First-principles data

ordered Sn0.5Ge0.5Se2 (C2/m), (100) in-plane biaxial strain of +1.5%, no out-of-plane cell relaxation
functional: r2SCAN+D3(BJ)
remark: without LO-TO splitting
highest optical phonon frequency at Γ: 266 1/cm

orthorhombic barium silicide, uniaxial strain ∥ [010]: -2%
functional: r2SCAN
remark: without LO-TO splitting
highest optical phonon frequency at Γ: 507 1/cm
experimental value: BaSi2 (orthorhombic, Pnma): highest zone-centre phonon = 486 cm⁻¹ (film, Raman microscopy)

R-diniobium pentoxide, uniaxial strain ∥ [001]: -2%
functional: PET-OMat-S (machine-learned potential)
remark: without LO-TO splitting
highest optical phonon frequency at Γ: 785 1/cm
experimental value: unstrained Nb2O5 (N, C2/m): highest zone-centre phonon = 995 cm⁻¹ (298 K)

B2 GaCo, under an applied pressure of 3 GPa
functional: PBEsol
remark: without LO-TO splitting
highest optical phonon frequency at Γ: 252 1/cm